Calculated properties

rock-salt SnSe (Fm-3m) by rev-vdW-DF2 → volume per atom 27 Å^3/atom [experiment: volume = 27.27 Å³/atom (diffraction)]
Sr₂SnTiO₆ (#87) by DFT (PBEsol) → lattice parameter a 5.585 angstrom, lattice parameter c 8.030 angstrom, ρ_calc 5.806 g/cm3, average nearest-neighbor distance 2.092 angstrom
wurtzite CuCl (P63mc) by MACE-MPA-0+D3(BJ) (machine-learned potential) (remark: without LO-TO splitting) → highest optical phonon frequency at Γ 266 cm⁻¹ [experiment: CuCl (F-43m): highest zone-centre phonon = 173 cm⁻¹ (single crystal, 80 K, Raman)]
ordered ZnZr₀.₅Ti₀.₅O₃ (#12), (001)-plane biaxial strain: +2%, cell clamped out of plane by DFT (PBE) (remark: doubtful) → m_h* (harmonic average over directions) 1.930 m0, E(ε) − E(0) 10.17 meV atom⁻¹
Li2ZnSnS4 (I-42m) by DFT (PBE) (remark: doubtful) → m_h* (harmonic average over directions) 0.623 m0
Cd₅HgS₆ (#156) by GLLB-SC → m_h* (harmonic average over directions) 0.418 m0
In₂AlN₃ (#36), (100)-plane biaxial strain: +2.25%, cell clamped out of plane by PBEsol+D3 → m_h* (harmonic average over directions) 0.220 m0, E(ε) − E(0) 15.03 meV atom⁻¹, mean in-plane stress σ_∥ (positive = tensile) 7.434 GPa
manganese monotelluride (#194) by DFT-LDA → density of states within about 0.2 eV of the Fermi energy 0.564 states/eV per atom, ⟨v_F⟩ 2.742 10⁵ m/s, largest on-site spin moment 3.483 Bohr magnetons [experiment: ordered moment = 5 μB (NiAs type, for Mn)]
layered perovskite Rb₂MgF₄ by DFT (PBEsol) → Voigt–Reuss–Hill shear modulus 22.76 GPa, Young's modulus (Voigt–Reuss–Hill average) 58.53 GPa, elastic stiffness c11 87.50 GPa, elastic stiffness c12 29.89 GPa, elastic stiffness c13 24.98 GPa
Zn₆SSe₅ (#156) by DFT (PBE) → conduction-band effective mass 0.11 m0
HfZrN2 (P-6m2), -1.5% uniaxial strain along [1-100] by PET-OMAD-S (machine-learned potential) → E(ε) − E(0) 3.217 meV atom⁻¹, uniaxial stress (tension positive) -5.940 GPa
LaScO3 (I4/mcm), at 10 GPa by DFT (PBEsol) → dilatation ΔV/V -5.218 %